Calculated properties

rhombohedral Hf6NO (R-3, rhombohedral), pressurized to 3 GPa
functional: hybrid DFT (HSE06)
density of electronic states g(E) within roughly 0.2 eV on either side of the Fermi level: 0.296 states/eV per atom

cubic BeO2 (Pa-3, cubic)
functional: hybrid DFT (HSE06)
ρ_calc: 3.515 g/cm³
mean nearest-neighbour (NN) spacing: 1.562 Å
a: 4.263 Å
mean Be-site bond distance (CN = 6): 1.814 Å

Mg2Hf2Pt4SbAs3 (C2)
functional: DFT-PBEsol
V/N: 19.4 A^3/atom

K2CdSiTe4 (I-42m), I-42m order with 100% unlike pairs
functional: hybrid DFT (HSE06)
a: 8.669 Å
c: 7.242 Å
ρ_calc: 4.449 g/cm³
mean nearest-neighbour (NN) spacing: 2.843 Å

trigonal Ba3Mn2FeO9 (P3m1, trigonal)
functional: MACE-MPA-0 (machine-learned potential)
remark: doubtful
V/N: 13.0 A^3/atom

monoclinic Ba2BiTaO6 (C2/m, monoclinic), under biaxial strain of +1.5% in the (010) plane
functional: WC
calculated direct band gap: 2.488 eV
experiment: Ba2BiTaO6 (R-3): band gap = 3.2 eV (film, 40 nm, optical absorption)

orthorhombic LuNiSi2 (Cmcm, orthorhombic)
functional: DFT-PBEsol
E_form: -0.73 eV/atom

tetragonal MnN (I4/mmm, tetragonal), under biaxial strain of +2% in the (100) plane
functional: hybrid DFT (HSE06)
calculated bandgap: 0.00 eV

In4GaP4As (I-4m2)
functional: GFN1-xTB (tight binding)
V/N: 25.8 A^3/atom

Sr3NbFe2S9 (P-3m1)
functional: DFT-PBEsol
E_form: -1.07 eV/atom

cubic MgCdGe (F-43m, cubic)
functional: DFT (LDA)
G_VRH: 23.26 GPa
aggregate Young's modulus Y (VRH): 61.81 GPa
elastic constant C11: 90.94 GPa
elastic constant C12: 44.64 GPa
elastic constant C44: 23.34 GPa
VRH Poisson's ratio: 0.329

tetragonal Sr4ZnCdSi4O2S12 (P-4, tetragonal)
functional: r2SCAN+D3(BJ)-ATM
calculated bandgap: 3.77 eV